Computed values

Compound & Space group & System & Theory & Mean atomic volume [Å^3/atom] & experiment \\
\hline
hexagonal close-packed Re & - & at a pressure of 10 GPa & EAM (force field) & 14.3 & Re (P63/mmc) at ambient pressure: volume = 14.71 Å³/atom (diffraction) \\
hcp Ru & P6$_{3}$/mmc & at a pressure of 9 GPa & EAM (force field) & 13.4 & Ru (P63/mmc) at ambient pressure: volume = 13.55 Å³/atom (diffraction) \\